V$_{2}$PbO$_{6}$ [P$\bar{3}$] was studied in r2SCAN, where its largest principal effective mass of holes equals 1.41 mₑ, its vertical energy spacing from the valence band edge to the next band below equals 1.27 eV, its minimum energy separation to the next conduction band for states near the CBM equals 0.16 eV, its closest approach in energy of the top valence band to the next lower band around the VBM equals 1.16 eV and its n-type Fermi surface complexity factor N$_{v}$*K* equals 4.3.

ReLaCaH$_{6}$ [F$\bar{4}$3m] was studied in r²SCANh, where its formation energy equals -0.67 eV/atom.

Within r2SCAN, ZrGeTe$_{3}$Se [P2$_{1}$/m] is found to have a m*$_{e}$ along the lightest axis of 0.50 mₑ, a largest principal value of the conduction-band effective mass tensor of 0.98 mₑ, an electron density-of-states effective mass of 0.92 mₑ, a CB to CB+1 separation ΔE at the CBM k-point of 0.67 eV, a minimum energy separation to the next conduction band for states near the CBM of 0.49 eV and an energy of the lowest opposite-spin conduction state above the conduction band minimum of 0.00 eV.

Within an independent-particle absorption spectrum (r²SCAN, shifted to HSE06's gap), pseudobrookite-type Ti$_{2}$MgO$_{5}$ is found to have a birefringence at a wavelength of 589 nm of 0.100, an optical constant n at 589 nm of 2.15 and a calculated energy of the absorption threshold above the fundamental gap of 0.14 eV. Experiment gives it a refractive index of 2.11 (at 589 nm, least principal value).

tetragonal CuMnAs was studied in PBE, where its largest atomic magnetic moment equals 3.27 Bohr magnetons, its net magnetization equals 0.00 T, its absolute DOS spin polarization at E$_{F}$ equals 0.0 % and its energy of the lowest non-ferromagnetic order relative to the ferromagnetic state equals -179 meV per magnetic atom. When CuMnAs (tetragonal Cu2Sb type, P4/nmm) is measured, the ordered moment is 3.6 μB (film, for Mn, 300 K, neutron diffraction).

CrRbF$_{4}$ [P4/mmm] was studied in r2SCAN, where its magnetization M equals 0.00 Bohr magnetons per atom.

Ca$_{3}$GeSe$_{4}$ [Pmn2$_{1}$] was studied in r²SCAN+rVV10, where its formation energy equals -1.80 eV/atom.

BiTa$_{7}$ [Pm$\bar{3}$] was studied in r2SCAN, where its formation energy equals 0.05 eV/atom.

Cu$_{2}$BaS$_{2}$ [P$\bar{3}$m1] was studied in r²SCAN, Reuss's bound at 300 K, where its Reuss bulk modulus K$_{R}$ at room temperature (r2SCAN) equals 62 GPa.

PtThLi [P$\bar{6}$2m] was studied in r2SCAN, where its formation energy equals -0.85 eV/atom.

Rh$_{4}$SrKB$_{4}$ [P4/mmm] was studied in PBEsol, where its formation energy equals -0.38 eV/atom.

Within r²SCAN+rVV10, KSi$_{2}$P$_{3}$ [C2/c] is found to have a magnetization M of 0.00 Bohr magnetons per atom.

KYC$_{2}$O$_{6}$ [C2/c] was studied in r2SCAN, where its mass density equals 3.08 g/cc and its cohesion energy equals 5.97 eV/atom.

Li$_{2}$TeCl$_{6}$ [P$\bar{3}$1m] was studied in vdW-DF-cx, where its mean atomic volume equals 23.7 Å³/atom.

PdSiS$_{3}$ [Pmma] was studied in HSE06, where its calculated band gap equals 2.38 eV.

Within r2SCAN, In$_{2}$Mg [I4/mmm] is found to have a width of the spectral range with hyperbolic behavior of 0.00 eV, a CIE 1976 a,b chroma of 0.00, a L* of 96, an a* value of 0.00, a yellowness (b*) of 0.00 and a lowest of the three principal plasma energies of 8.19 eV.

Within r²SCAN+rVV10, AgBaSeF [P4/nmm] is found to have a magnetization M of 0.00 Bohr magnetons per atom.

In$_{3}$Ca [Pm$\bar{3}$m] was studied in r2SCAN, where its mass density equals 6.21 g/cc, its ΔE vs. competing phases equals 29 meV/atom, its cohesion energy equals 2.74 eV/atom and its D(E$_{F}$) equals 0.40 per eV per atom.

Within r²SCAN+rVV10, BaGe$_{2}$S$_{5}$ [Fd$\bar{3}$m] is found to have a formation energy of -1.00 eV/atom.

Within r2SCAN, CaBN [Pnma] is found to have a formation energy of -0.81 eV/atom.

CsTaF6 [R-3] was studied in r²SCAN, of the electrons alone, at long wavelengths, where its refractive index n equals 1.462 and its optical birefringence equals 0.019.

Within r²SCAN+rVV10, RhRbSe$_{2}$ [R$\bar{3}$m] is found to have a formation energy of -0.85 eV/atom.

Ga$_{2}$SbP [P$\bar{4}$m2] was studied in HSE06, where its formation energy equals -0.31 eV/atom.

Within r²SCAN, of the electrons alone, at long wavelengths, cubic TaCsO$_{3}$ is found to have a refractive index n of 2.387 and an optical birefringence of 0.000.

NaCaScF6 [P312] was studied in r2SCAN, where its mass density equals 2.90 g/cc and its cohesion energy equals 5.34 eV/atom.

Within r²SCAN's bands fitted to HSE06's (with spin-orbit coupling), Li4CaSeS2 [R-3m] (temperature: 300, bands: hse06, carriers: holes, doping: 19) is found to have a HSE06 band gap of the underlying bands, including spin–orbit coupling of 3.80 eV.

CaLi$_{2}$GeO$_{4}$ [I$\bar{4}$2m] was studied in HSE06, where its calculated band gap equals 6.22 eV.

Within r²SCAN, for the best-conducting or the mean polarisation, YZrN2 [R-3m] is found to have a lowest plasmon energy (best-conducting or mean polarization) of 2.39 eV.

W$_{3}$KSe$_{9}$ [P1] was studied in r²SCAN+rVV10, where its formation energy equals -0.55 eV/atom.

Pb$_{2}$RaAs$_{2}$ [R$\bar{3}$m] was studied in r²SCAN+rVV10, where its formation energy equals -0.63 eV/atom.

Within HSE06, TlSbS2 [C2/c] is found to have a mean atomic volume of 30.1 Å³/atom. Experimentally, TlSbS2 (P-1) has a volume of 26.66 Å³/atom (diffraction).

PtSrLi$_{4}$ [P6/mmm] was studied in r2SCAN, where its formation energy equals -0.26 eV/atom.